Q: What does HSE give for Pr2MgPdO6 in P21/c (remark: 4f levels left out)?
A: The theoretical band gap is 3.42 eV.

Task: estimate the r²SCAN result for aluminum monophosphide in No. 173.
Answer: theoretical band gap 2.38 eV
In experiments on AlP (F-43m), the band gap is 2.45 eV (300 K, indirect).

Task: estimate the HSE result for NaCaAlTeO6 in No. 149.
Answer: theoretical band gap 5.29 eV

Task: estimate the HSE result for Mg2ZnBeTe4 in Pm.
Answer: theoretical band gap 1.67 eV

Q: What does r2SCAN+rVV10 give for Ca3GeI2 in No. 12?
A: The theoretical band gap is 0.86 eV.

Task: estimate the MS2 result for Lu6Pt7Cu in No. 148.
Answer: theoretical band gap 0.00 eV

Task: estimate the HSE result for Ba2P2S6 in P21/c.
Answer: theoretical band gap 4.30 eV
Experiment gives it a band gap of 4.3 eV (powder, 295 K, UV-vis diffuse reflectance).

Q: What does r²SCAN give for BaSi2O5 in P21/c?
A: The theoretical band gap is 5.50 eV.

Task: estimate the HSE result for Li2Mo3Se4 in No. 1.
Answer: theoretical band gap 2.04 eV

Q: What does HSE give for bismuth indate in No. 161?
A: The theoretical band gap is 4.26 eV.

Q: What does HSE give for Na2SrV4O12 in No. 125?
A: The theoretical band gap is 4.75 eV.

Task: estimate the r2SCANh result for AgPH2S in P2.
Answer: theoretical band gap 2.97 eV